First-principles data

r2SCAN with hybrid band edges gives the a-LaSmO3–GaN interface (remark: a learned potential made the glass; 4f levels left out) a VBO (hole barrier) of 0.347 eV. r2SCAN+rVV10 with HSE06 band edges gives P4/mbm Hf3Si2 (100)/R-3m Ba2NF (10-14) (remark: this method failed a lab check: a barrier's change between two metals on one substrate) an n-SBH of 0.18 eV and a p-SBH of 1.66 eV. DFT-r2SCAN predicts that a film of Ir3W on a-HfO2 (remark: a learned potential made the glass; this method failed a lab check: effective work function on HfO₂) has a gate electrode EWF of 4.693 eV. r2SCAN+rVV10 gives P63mc AlN (11-20) deposited on 4H SiC (11-20) a W_sep of 4.65 J m-2, a smallest atom-to-atom distance between the two slabs of 1.82 angstrom and an interfacial dipole of -1.70 eV. DFT-r2SCAN predicts that the a-Sc0.6La0.4O1.5–Si interface (remark: a learned potential made the glass; this method failed its lab check) has a density of the insulating layer of 4.844 g/cc and a high-frequency dielectric constant of the insulator of 4.187. r2SCAN+rVV10 gives Pm-3m PrMg (100) deposited on Pnma Ca2SiO4 (100) (remark: this method failed a lab check: work of separation) a W_sep of 1.07 J m-2. r2SCAN+rVV10 with HSE06 band edges predicts that I4/mmm Ca2ZnN2 (001) covered by Cmc21 Rb2Se3 (010) has a valence-band offset (film minus the substrate) of -0.87 eV and a conduction-band offset (film minus the substrate) of -0.92 eV. DFT-r2SCAN predicts that Si (110) covered by EuSi2, with Sb segregated at the interface has an interfacial energy of 0.92 J m-2. a dielectric-dependent hybrid + spin-orbit coupling gives a β-Al1.25In0.5Ga0.25O3/β-Al0.5Ga1.5O3 heterostructure, coherently strained to (010)-oriented β-Al1.25In0.5Ga0.25O3 a conduction-band offset (second layer minus the first layer) of 0.041 eV, a theoretical bandgap of the first layer of 5.591 eV and a theoretical bandgap of the second layer of 5.400 eV. DFT-HSE06 predicts that GaSe in P-6m2 has a theoretical band gap with SOC of 1.81 eV. Experiment gives it a band gap of 2.03 eV (300 K, quoted from Bube 1960). r2SCAN with HSE06 band edges gives c-BN (001) covered by V2B3 (remark: this method failed its lab check) an n-SBH of 2.76 eV and a p-SBH of 3.02 eV. r2SCAN+rVV10 with dielectric-dependent hybrid r2SCAN band edges predicts that Fd-3m Ge (110) covered by F-43m AlAs (110) has a valence-band offset (film minus the substrate) of -1.36 eV. When the interface of Ge with AlAs is measured, the valence band offset is 0.95 eV (in size, photoemission). DFT-r2SCAN predicts that InGaP2 (001) covered by Y3Au2 has an interfacial energy of -1.39 J m-2. HSE06 + spin-orbit coupling predicts that an In0.8125Ga0.1875As/Al0.1875Ga0.8125Sb heterostructure, coherently strained to (001)-oriented InAs has a conduction-band offset (second layer minus the first layer) of 1.013 eV, a valence-band offset (first layer minus the second layer) of -0.465 eV, a theoretical bandgap of the first layer of 0.262 eV and a theoretical bandgap of the second layer of 0.810 eV. r2SCAN+rVV10 gives F-43m InSb (110) deposited on I41/amd HfSiO4 (101) a W_sep of 0.49 J m-2, a shortest nearest-neighbour distance across the interface of 2.37 angstrom and an interfacial dipole of 0.50 eV. HSE06 + spin-orbit coupling predicts that a ZnS/Zn0.875Mg0.125S heterostructure, coherently strained to (001)-oriented ZnS has a conduction-band offset (second layer minus the first layer) of -0.024 eV, a valence-band offset (first layer minus the second layer) of 0.107 eV, a theoretical bandgap of the first layer of 3.388 eV and a theoretical bandgap of the second layer of 3.471 eV. DFT-HSE06 predicts that substitutional In on Ge or Si sites at the Ge/Si(001) interface (1.69×10¹⁴ cm⁻²) has a segregation energy from bulk Si of -0.58 eV, a segregation energy from bulk Ge of 0.07 eV and an impurity energy in bulk germanium relative to bulk silicon of -0.65 eV. r2SCAN+rVV10 predicts that P21/m HfSe3 (101) deposited on P63mc InN (10-10) has a W_sep of 1.02 J m-2, a shortest nearest-neighbour distance across the interface of 2.08 angstrom and an interfacial dipole of 1.11 eV. r2SCAN with HSE06 band edges gives 4H-SiC (0001) covered by NbMnGe (remark: this method failed its lab check) an n-SBH of 1.48 eV and a p-SBH of 1.65 eV. r2SCAN+rVV10 gives Fm-3m PbSe (100) deposited on F-43m AlAs (110) a W_sep of 0.63 J m-2, a shortest nearest-neighbour distance across the interface of 2.41 angstrom and an interfacial dipole of -0.67 eV. DFT-r2SCAN predicts that Si (111) covered by ScSi, with S segregated at the interface has an interfacial energy of 0.44 J m-2. DFT-r2SCAN predicts that Pt_Ti at the C49-TiSi2(010)/Si(001) interface (1.69×10¹⁴ cm⁻²) (remark: another sort of site lies lower; an idealized interface; this method failed its lab check) has an electron Schottky barrier height of 0.55 eV and a valence-band Schottky barrier of 0.23 eV. DFT-r2SCAN gives a film of crystalline NbZrC2 on a-Al2O3, interfacial oxygen 4.5 nm⁻² (remark: a learned potential made the glass) a workfunction of the detached gate metal of 4.677 eV. DFT-HSE06 predicts that interfacial Ti_Ni in NiSi(001)/Si(001) (1.12×10¹⁴ cm⁻²) (remark: an idealized interface; the same calculation in r2SCAN failed its lab check) has an electron Schottky barrier height of 0.82 eV and a valence-band Schottky barrier of 0.33 eV. r2SCAN+rVV10 predicts that Pnma NiSi (001) deposited on C2/c Y2MoO6 (110) (remark: this method failed a lab check: work of separation) has a W_sep of 1.02 J m-2. r2SCAN+rVV10 with HSE06 band edges gives P4/nmm SrTiN2 (001) covered by Pa-3 MgSe2 (100) a valence-band offset (film minus the substrate) of -0.27 eV and a conduction-band offset (film minus the substrate) of 0.48 eV. r2SCAN+rVV10 gives double-layer ZrTe3 (remark: this method failed a lab check: work of separation) a work of separation W_sep of 0.376 J m-2. DFT-r2SCAN predicts that WP2 on CdZnTe2(001) has an interfacial energy of 1.65 J m-2. r2SCAN+rVV10 with HSE06 band edges gives V (110)/TiO2 (110) (rutile type) an n-SBH of 0.34 eV. r2SCAN+rVV10 predicts that P63/mmc AuSn (0001) deposited on P63/mmc MoSe2 (0001) has a shortest nearest-neighbour distance across the interface of 3.09 angstrom. r2SCAN with HSE06 band edges predicts that a film of largely disordered Y3Tl on a-HfSiO4 (remark: a learned potential made the glass; doubtful) has a p-SBH of 5.119 eV. DFT-r2SCAN predicts that a film of Cr3La on a-Al2O3 (remark: a learned potential made the glass) has a workfunction of the detached gate metal of 2.637 eV and an ideal work of separation with unrelaxed surfaces of 2.039 J m-2.